{"compound": "beta′-molybdenum trioxide", "space_group": "P21/c", "method": "r2SCAN", "lowest optical phonon at the zone centre (negative if imaginary) [cm⁻¹]": 40.72, "mean electronic relative permittivity": 5.484, "long-wavelength refractive index (mean over directions)": 2.342, "expt.": "MoO3 (Pnma): electronic permittivity = 5.7, refractive index = 2.3"}
{"compound": "CaAg2S2 (calcium silver sulfide)", "space_group": "P-3m1", "method": "PET-MAD-S 1.6 (machine-learned potential)", "lowest optical phonon at the zone centre (negative if imaginary) [cm⁻¹]": 71.89}
{"compound": "Ta2NbCN2", "space_group": "Cm", "method": "PET-MAD-S 1.6 (machine-learned potential)", "bulk modulus [GPa]": 268}
{"compound": "NaGaTe2 (sodium gallium telluride)", "space_group": "I4/mcm", "method": "PET-OMAD-S (machine-learned potential)", "lowest optical phonon at the zone centre (negative if imaginary) [cm⁻¹]": 66.74}
{"compound": "BaSnBiTaO6", "space_group": "Cm", "method": "r2SCAN+rVV10", "hole mass (harmonic mean over directions) [m_e]": 1.461}
{"compound": "ordered Cs0.2Rb0.4K0.4H", "space_group": "C2/m", "method": "LDA", "formation energy [eV per atom]": -0.2}
{"compound": "CuPt-ordered Ga2PAs", "space_group": "R3m", "method": "TM", "calculated band gap [eV]": 1.3, "expt.": "Ga2PAs (alloy, F-43m): band gap = 2.0 eV (300 K)"}
{"compound": "Cu-Pt-Ni-Al compound CuPtNiAl3", "space_group": "P4mm", "method": "rSCAN", "remark": "doubtful: it includes the strain energy of another functional's geometry", "formation energy [eV per atom]": -0.6}